First-principles data

Formula & Space group & System & observed & Theory & Remark & Result \\
\hline
wurtzite InBi & - & in the InSb lattice & - & PET-OMat-S (machine-learned potential) & without LO-TO splitting & ω_max(Γ) 156 cm⁻¹ \\
NbRu₂Ti & Fm-3m & - & - & LDA & - & Fermi velocity averaged over the Fermi surface 3.429 10⁵ m/s \\
Sc2O2S & I4/mmm & - & Sc2O2S (P63/mmc): volume = 13.43 Å³/atom (diffraction) & r²SCAN & - & volume per atom 14 Å^3/atom \\
O3-NaScO2 & R-3m & - & - & LDA & without LO-TO splitting & ω_max(Γ) 543 cm⁻¹ \\
VNbC₂ & P-6m2 & at 10 GPa & - & LDA & - & DOS within ~0.2 eV of E_F 0.895 states/eV per atom; Fermi velocity averaged over the Fermi surface 2.803 10⁵ m/s; largest single-site spin moment (m_max) 0.001 μB \\
Pb₃SnSe₄ & P4/mmm & +2.4% uniaxial strain parallel to [110] & - & GGA-PBE & - & volume per atom 30 Å^3/atom \\
SnCl2 & - & sheet, on the lattice of PbCl2 & - & GGA-PBEsol & - & ionization potential (IP) 6.6 eV \\
Ti2CO2 & I-4m2 & - & - & LDA+U & - & volume per atom 12 Å^3/atom \\
Ga₄N₃P & P3m1 & -4.5% (10-10) biaxial strain & - & LAK & - & DOS within ~0.2 eV of E_F 0.032 states/eV per atom \\
SnMoS₄ & P-6m2 & - & - & GW (G0W0 from PBE) & - & theoretical E_g 0.4 eV \\
YZrPt4 & F-43m & at 10 GPa & - & SevenNet-l3i5 (machine-learned potential) & - & volume per atom 18 Å^3/atom \\
Ag₃Hg₃Sn₂ & Pmm2 & - & - & r2SCAN+rVV10 & - & DOS within ~0.2 eV of E_F 0.307 states/eV per atom \\